At the r2SCAN level, CaCdZn$_2$S$_4$ in Amm2 (+0.75% uniaxial strain along [100]) shows a static dielectric constant ε$_0$ of 8.6. According to PBEsol, SrK$_2$SiS$_3$Se in P1 has a static dielectric constant ε$_0$ of 9.3. According to AK13, high-temperature tetragonal NbPO$_5$ has a ⟨ε$_∞$⟩ of 3.738, an isotropically averaged refractive index n(λ → ∞) of 1.933 and an extraordinary minus ordinary refractive index of -0.060. At the PBEsol level, Pd4SiGe in Imma shows a near-Fermi-level density of states (DOS, window half-width ≈ 0.4 eV) of 0.198 states/eV per atom, a Hill shear modulus of 48.68 GPa, a Young's modulus (Voigt–Reuss–Hill average) of 134.0 GPa, a max. Γ phonon freq. (computed cell) of 407.8 cm⁻¹, a ΔE$_{mix}$ vs. P4/nmm Pd$_2$Si and P4/nmm Pd$_2$Ge of 4.395 meV/atom and a Poisson's ratio (Hill) of 0.376. At the HSE06 level, Mg$_3$Sc$_3$Au$_2$ in P$\bar{6}$2m shows a near-Fermi-level density of states (DOS, window half-width ≈ 0.2 eV) of 0.616 states/eV per atom. At the BEEF-vdW level, ordered AlAs$_{0.25}$Sb$_{0.75}$ in P3m1 shows a m$_h$* (harmonic average over directions) of 0.192 m_e, a Hill shear modulus of 29.89 GPa, a Young's modulus (Voigt–Reuss–Hill average) of 75.06 GPa, an elastic tensor component C$_{11}$ of 94.31 GPa and an elastic tensor component C$_{12}$ of 33.21 GPa. At the PBEsol+DMFT level, WTi in P4$_2$/mmc shows a largest long-lived d-shell local moment in the paramagnetic state of 0.129 Bohr magnetons, a maximum equal-time d-shell moment of 1.618 Bohr magnetons and a quasiparticle mass enhancement factor m*/m$_b$ of 1.112. According to PBEsol, Sc$_2$Pb in P6$_3$/mmc (on the lattice of Sc2Sn) has a near-Fermi-level density of states (DOS, window half-width ≈ 0.2 eV) of 1.601 states/eV per atom. At the PBEsol+D3 level, Mg3In2O6 in R3m shows an effective mass of electrons of 0.27 m_e. According to vdW-DF2, La2Sc2InN5 in R3m (on the lattice of Y2Sc2InN5) has a calculated bandgap energy of 0.62 eV. According to r2SCAN50, cubic CaSiO$_3$ perovskite has a cell volume per atom of 8.8 Å^3/atom. When CaSiO3 (P-1) is measured, the volume is 13.26 Å³/atom (diffraction). According to SG4, Al$_3$BN$_2$P$_2$ in Cm (remark: doubtful: the gap is so narrow that the bands may be inverted) has a m$_h$* (harmonic average over directions) of 0.359 m_e. At the MACE-MPA-0 (machine-learned potential) level, tetragonal Tl2BaPtO4 in I-4m2 shows a lowest zone-center optical phonon frequency (negative if imaginary) of -92.50 cm⁻¹. According to HISS, LaPt$_2$AgSi$_2$ in P$\bar{3}$m1 has a calculated bandgap energy of 0.00 eV. At the WC level, PdPtSn$_4$ in P4/mmm shows a formation energy of -0.45 eV/atom. According to BEEF-vdW, CdSnBr$_6$ in R$\bar{3}$ has a formation energy of -0.84 eV/atom. According to MACE-MPA-0 (machine-learned potential), KYO$_2$ in P6$_3$/mmc has a formation energy of -2.87 eV/atom. At the r2SCAN level, Pt2CuAl in P4/mmm shows a density ρ of 14.51 g/cm^3, a mean NN distance of 2.644 Å, a cell parameter a of 3.966 Å, a cell length c of 3.497 Å and an average distance from the Cu site to its 12 nearest neighbors of 2.697 Å. At the PET-OMAD-S (machine-learned potential) level, TiNi$_2$ in Fd$\bar{3}$m (+0.8% uniaxial strain along [001]) shows a lowest zone-center optical phonon frequency (negative if imaginary) of 30.18 cm⁻¹. According to PET-OMat-S (machine-learned potential), Pb$_2$TiSe$_2$S$_2$ in Fmm2 has a cell volume per atom of 31.4 Å^3/atom. According to PET-MAD-S 1.6 (machine-learned potential), Ga$_6$P$_2$AsSb$_3$ in P3m1 (+3.6% uniaxial strain along [0001], other dimensions held) has a lowest zone-center optical phonon frequency (negative if imaginary) of 34.67 cm⁻¹. At the LDA level, VSi in P2$_1$3 (on the lattice of WSi) shows a calculated bandgap energy of 0.00 eV. At the LDA level, ordered TiS$_{0.5}$Se$_{1.5}$ in Pm shows a near-Fermi-level density of states (DOS, window half-width ≈ 0.2 eV) of 0.279 states/eV per atom. At the TASK level, Al$_4$SiC$_4$ in P6$_3$mc (+1.5% uniaxial strain along [11-20]) shows a calculated bandgap energy of 1.60 eV. Experimentally, unstrained Al4SiC4 (hexagonal wurtzite-type Al4SiC4, P63mc) has a band gap of 2.5 eV (phase modulated spectroscopic ellipsometry).